Computed values

* Hg3S2Se (space group No. 156), pressure: 2 GPa: DFT-r2SCAN calculated band-gap energy 0.00 eV
* HfZrO4 (hafnium zirconate) (space group No. 18): DFT-PBEsol calculated band-gap energy 4.37 eV
* InSn (space group No. 67), pressure: 1 GPa: DFT-r2SCAN calculated band-gap energy 0.00 eV; vs measured: InSn (phase not stated) at ambient pressure: band gap = 0 eV (a metal, no gap)
* MoSSe (space group No. 186): HSE06@PBE calculated band-gap energy 1.11 eV; vs measured: MoSSe (Janus 1H monolayer, P3m1): optical gap = 1.75 eV (monolayer, 77 K, photoluminescence)